Calculated properties

PET-MAD-S 1.6 (machine-learned potential) predicts that Na6CS (#47) (pressurized to 4.5 GPa) has a volume of 22.5 Å³/atom.
rev-vdW-DF2 predicts that iron selenide (FeSe) (#129) (remark: doubtful) has a volume of 18.2 Å³/atom. In experiments on FeSe (P4/nmm), the volume is 19.66 Å³/atom (295 K, diffraction).
GGA-PBEsol gives AgReO4 scheelite a volume of 13.6 Å³/atom. Experiment gives it a volume of 14.18 Å³/atom (297 K, diffraction).
EAM (force field) predicts that W5Ta intermetallic (#65) has a volume of 16.1 Å³/atom.
r²SCAN predicts that MoSiC2 (#156) has a volume of 11.5 Å³/atom.
GGA-PBEsol predicts that ordered Si0.5Ge2.5N4 (#6) has a volume of 12.0 Å³/atom.
r2SCAN+rVV10 predicts that Al2NBr (P-6m2) has a volume of 19.8 Å³/atom.
GGA-PBE gives B20 NiSi (#198) (under uniaxial strain of -1.5% in the [110] direction) a volume of 11.5 Å³/atom. Experimentally, unstrained NiSi (Pnma) has a volume of 12.09 Å³/atom (diffraction).
GGA-PBEsol gives RuRhAl (Pmmm) a volume of 16.3 Å³/atom.
PBE+U predicts that HoEuGa6 intermetallic (#194) has a volume of 20.3 Å³/atom.
PBE+D3(BJ) predicts that TaWS4 (P-6m2) has a volume of 18.1 Å³/atom.
PET-OMat-S (machine-learned potential) gives Na6ZnSn2 intermetallic (#12) (-0.8% (010) biaxial strain) a volume of 28.6 Å³/atom. In the lab, unstrained Na6ZnSn2 (C2/m) shows a volume of 28.26 Å³/atom (293 K, diffraction).
MACE-MPA-0+D3(BJ) (machine-learned potential) gives ordered PbZr0.5Ti0.5O3 (#25) a volume of 14.0 Å³/atom.
r²SCAN gives InScAl2O6 (Cm) a volume of 10.8 Å³/atom.
GGA-PBEsol predicts that titanium tantalum niobium nitride (TiTaNbN3) (#25) (under uniaxial strain of +2% in the [001] direction) has a volume of 10.4 Å³/atom.
PET-OMat-S (machine-learned potential) predicts that zinc-blende AlN has a volume of 10.7 Å³/atom. Experiment gives AlN (P63mc) a volume of 10.43 Å³/atom (diffraction).
r²SCAN gives Mg2Cd intermetallic (#225) a volume of 25.0 Å³/atom.
GGA-PBE predicts that Ag11CuSn4 (Fmm2) (+1.5% biaxial strain in the (010) plane) has a volume of 19.4 Å³/atom.
GGA-PBE predicts that Ag2Au2OSe (Amm2) has a volume of 22.0 Å³/atom.
LDA predicts that SiO2 (C2) has a volume of 16.5 Å³/atom. Experiment gives SiO2 (P3221) a volume of 12.56 Å³/atom (298 K, diffraction).
PET-OMAD-S (machine-learned potential) predicts that ordered In0.5Ga0.25Al0.25N (#6) has a volume of 13.2 Å³/atom.
PET-OMat-S (machine-learned potential) predicts that iron nickel oxide (FeNiO2) (#10) (remark: doubtful) has a volume of 10.0 Å³/atom.
GGA-PBE predicts that ordered Si0.875Ge0.125 (#215) has a volume of 20.9 Å³/atom.
GGA-PBE gives CLYC (Cs2LiYCl6) a volume of 29.9 Å³/atom. In experiments on it, the volume is 28.82 Å³/atom (diffraction).
GGA-PBE gives copper zinc oxide (Cu2Zn3O5) (#160) a volume of 12.1 Å³/atom.
LDA predicts that gallium aluminum oxide (GaAlO3) (#8) has a volume of 9.8 Å³/atom.
GGA-PBEsol predicts that ordered In0.25Ga0.5Al0.25As (#6) has a volume of 24.0 Å³/atom.
PET-OMAD-S (machine-learned potential) gives SnTe (R3m) a volume of 31.0 Å³/atom. As measured, SnTe (Fm-3m) has a volume of 31.11 Å³/atom (diffraction).
GGA-PBEsol gives indium gallium antimonide (In2GaSb3) (#156) a volume of 32.6 Å³/atom.
MS2 gives macedonite (PbTiO3) a volume of 12.3 Å³/atom. Experimentally, it has a volume of 12.66 Å³/atom (90 K, diffraction).
PET-OMat-S (machine-learned potential) gives tantalum ruthenium oxide (TaRuO4) (#65) a volume of 11.5 Å³/atom.
rev-vdW-DF2 predicts that indium gallium arsenide (InGa2As3) (#44) has a volume of 25.7 Å³/atom.